Simulation summary

| Crystal | Symmetry | Functional | E_form [eV atom⁻¹] | lab value |
|---|---|---|---|---|
| C36 MgNi2 | P63/mmc | r2SCAN | -0.17 | formation enthalpy -53.09 kJ/mol (calorimetry) |
| Rb2TlMg2Br7 | I4/mmm | r²SCAN+rVV10 | -1.67 | - |